crystal, space group, system, functional, remark, volume [Å³ per atom], measured
spinel cobalt orthosilicate, -, "biaxial ε_∥ = +1.5%, (001) plane", SevenNet-l3i5 (machine-learned potential), -, 10.0, unstrained Co2SiO4 (Pnma): volume 10.56 Å³/atom (diffraction)
Rb2Sn2O3, R-3m, "biaxial ε_∥ = +0.5%, (0001) plane", SevenNet-0 (machine-learned potential), -, 25.1, unstrained Rb2Sn2O3 (R-3m): volume 23.07 Å³/atom (diffraction)
tetragonal AgI, P4/nmm, -1.5% biaxial strain in the (001) plane, PBE+D3(BJ), -, 29.9, unstrained AgI (P6mm): volume 34.45 Å³/atom (diffraction)
HfGeSi2O8, P3m1, under 3 GPa, DFT (PBE), -, 21.0, -
Zn2SnSe2Te, P3m1, under 1.5 GPa, DFT (PBEsol), doubtful: it relaxed to a cell whose proportions differ from the given one's by over 8%, 22.1, -
Sr2HfSnO6, P4/mcc, -, MACE-MPA-0 (machine-learned potential), -, 13.8, -
MoSnS3Se, P3m1, -, PBE+D3(BJ), -, 20.4, -
zincblende gallium nitride, -, -, PET-OMAD-S (machine-learned potential), -, 11.4, GaN (P63mc): volume 11.52 Å³/atom (diffraction)
TaVO5, P2_1/m, "biaxial ε_∥ = +3.6%, (001) plane", PET-OMAD-S+D3(BJ) (machine-learned potential), -, 11.9, unstrained TaVO5 (Pnma): volume 16.19 Å³/atom (diffraction)
PdNi3Si4, Pm, -1.2% uniaxial strain along [001], SevenNet-l3i5 (machine-learned potential), -, 12.9, -
GaAl, R-3m, "biaxial ε_∥ = -2%, (0001) plane", DFT (PBEsol), "doubtful: the k-mesh, or the interpolation on it, may be too coarse", 17.1, -
NaGe5, P-421m, -1% uniaxial strain along [110], r2SCAN meta-GGA, -, 20.5, -
Rb3Ca2Cl7, I4/mmm, "biaxial ε_∥ = +1%, (110) plane", DFT (PBEsol), -, 31.8, -
CuRuCoNi, F-43m, -, PET-OMat-S (machine-learned potential), -, 12.0, -
NbMoSSe3, P3m1, -, rev-vdW-DF2, -, 20.5, -
L12 Ni3Fe, Pm-3m, +2% biaxial strain in the (001) plane, MACE-MPA-0 (machine-learned potential), -, 11.4, unstrained Ni3Fe (Pm-3m): volume 11.14 Å³/atom (diffraction)
Ti4InAlC2, P-6m2, "biaxial ε_∥ = -1.5%, (0001) plane", DFT (PBEsol), -, 13.8, -
Ti3AlC, Pm-3m, -, PET-OMat-S (machine-learned potential), -, 14.6, -
ScAl2N3, Cm, -1.2% strain applied along the [100] axis, SevenNet-0 (machine-learned potential), -, 11.8, -
Fe3Se4, C2/m, no spin, DFT (PBEsol), -, 15.0, Fe3Se4 (C2/m): volume 17.70 Å³/atom (diffraction)
FeCo7, Fmmm, "biaxial ε_∥ = -2%, (010) plane", EAM (force field), -, 11.1, -
Pd3Ag3Ge2, R-3m, under 4 GPa, DFT (PBE), -, 16.0, -
Sn2Ge2Se3Te, P4/mmm, -, r2SCAN meta-GGA, -, 26.0, -
Sr2MgReSe6, Fm-3m, -, r2SCAN meta-GGA, -, 25.6, -